Calculations on rhombohedral Li₂N₇Ti₃ (R3̄m, no. 166) with r²SCAN+D4 yield an E_form of -1.22 eV atom⁻¹.
With r²SCAN+D4, we obtain for monoclinic cadmium oxalate (P2₁/c, no. 14) a lowest optical phonon frequency of 84 cm-1, a highest zone-centre phonon wavenumber with the longitudinal-optical (LO) correction of 1746 cm-1, a total hyperbolic bandwidth of 369 cm-1 and a frequency of the softest polar mode of 86 cm-1.
Calculations on orthorhombic Pd-Be compound Pd₃Be (Pnma, no. 62) with r2SCAN yield a Fermi velocity of 4.80 10⁵ m/s.
With vdW-DF3-opt2, we obtain for hexagonal H₃LiN₂W (P6̄m2, no. 187) a V/N of 9.1 Å³ per atom.
In experiments on SrGa2Te4 (I4/mcm), the band gap is 0.93 eV (powder, 295 K, diffuse reflectance). Calculations on tetragonal strontium gallium telluride (SrGa₂Te₄) (I422, no. 97) with HSE06 yield a theoretical band gap of 1.03 eV.
With r2SCAN, we obtain for Hf4B2N3 (P-3m1) a lowest principal plasma energy of 5.81 eV and a principal plasma energy ratio ħω_p,mid/ħω_p,max of 1.
With r²SCAN, for the best-conducting or the mean polarisation, we obtain for orthorhombic Sr-Pd-In compound SrPdIn₂ (Cmcm, no. 63) a lowest plasmon energy for the electric field along the most conductive direction or averaged over directions of 10.92 eV.
With r2SCAN, we obtain for RaHfS3 (I4/mcm) an E_form of -2.11 eV atom⁻¹.
Calculations on trigonal potassium sodium niobium oxide (KNa₂Nb₃O₉) (P3c1, no. 158) with r²SCAN+rVV10 yield a hydrostatic piezoelectric coefficient dh of 16.4 pC/N, an algebraically smallest principal piezoelectric strain constant under a polar-axis field of 1.3 pC/N, a maximum shear piezoelectric coefficient of 228.2 pC/N and a highest piezoelectric coupling k² for thickness-shear vibration of 69.9 %.
With PBEsol, we obtain for monoclinic O₅Sb₂Si (C2/c, no. 15) a total (electronic + ionic) dielectric constant of 29.1.
With r2SCAN, we obtain for Lu2NiBeB8 (Amm2) a maximum magnetic moment on an individual atom of 0.55 μ_B, a μ0M of 0.09 T, a Fermi-level spin polarization magnitude of 42 % and a min(E_non-FM) − EFM of 28 meV per magnetic atom.
With r2SCAN, we obtain for sulvanite-type Cu3TaSe4 (P-43m) a V/N of 22.8 Å³ per atom.
Calculations on monoclinic strontium zinc arsenide (SrZnAs₂) (P2₁/m, no. 11) with r²SCAN+rVV10 yield a total magnetic moment per atom of 0.00 μB per atom.
With r²SCAN+U, we obtain for monoclinic europium copper cobalt oxide (Eu₂CuCoO₆) (C2/m, no. 12) a maximum magnetic moment on an individual atom of 6.05 μ_B, a μ0M of 1.47 T, a Fermi-level spin polarization magnitude of 88 % and a min(E_non-FM) − EFM of 8 meV per magnetic atom.
With r2SCAN, we obtain for rhombohedral arsenic triselenide (R3̄m, no. 166) (temperature: 600, doping: 20) a two-signed Seebeck coefficient S (T = 600 K) of 0 μV K⁻¹ and an electron power factor ratio, most favorable axis to randomly oriented grains of 1.14.
With r2SCAN, we obtain for monoclinic potassium mercury scandium oxide (KHg₂ScO₄) (C2/m, no. 12) an E_form of -1.70 eV atom⁻¹.
Experiment gives ZnS (phase not stated) an electronic permittivity of 5.1 (square of refractive index). With r2SCAN, we obtain for trigonal zinc sulfide (P3m1, no. 156) an electronic dielectric constant of 5.42, a lowest zone-center optical phonon frequency of 14 cm-1 and a highest zone-centre phonon wavenumber with the longitudinal-optical (LO) correction of 343 cm-1.
Experimentally, LaSi (Pnma) has a density of 5.386 g/cm³ (orthorhombic, X-ray density). With r2SCAN, we obtain for FeB-type lanthanum monosilicide (Pnma, no. 62) a ρ_calc of 5.35 g/cm³, an energy above the lowest-energy combination of other phases of 13 meV per atom and a N(EF) of 0.81 per eV per atom.
Calculations on LaAgCdAs2 (P3m1) with r²SCAN+rVV10 yield a total (electronic + ionic) dielectric constant of 24.8.
Calculations on LiBeP (P4/nmm) with HSE06 yield an electronic dielectric constant of 7.45, a lowest zone-center optical phonon frequency of 202 cm-1 and a highest zone-centre phonon wavenumber with the longitudinal-optical (LO) correction of 649 cm-1.
As measured, W2B (I4/mcm) has a band gap of 0 eV (a metal, no gap). Calculations on tetragonal ditungsten boride (I4/mcm, no. 140) with r2SCAN yield a theoretical band gap of 0.00 eV.
With r²SCAN+rVV10, we obtain for trigonal BaHNSr (P3m1, no. 156) a dn_avg/dP of 25.62 10⁻³ per GPa, a largest stress-optical coefficient of 49.25 per TPa, a maximum M2 (longitudinal acoustic mode) of 45.62 10⁻¹⁵ s³/kg and a maximum Brillouin figure of merit n⁷p²/(ρv) of 1514 10⁻⁹ m² s/kg.
With r²SCAN+rVV10, we obtain for K4Li3Be3(BF4)F12 (Cc) an E_form of -3.31 eV atom⁻¹.
Measurements on Rh2Sn (Pnma) find a volume of 15.94 Å³/atom (diffraction). Calculations on orthorhombic Rh-Sn compound Rh₂Sn (Pnma, no. 62) with r2SCAN yield a V/N of 15.7 Å³ per atom.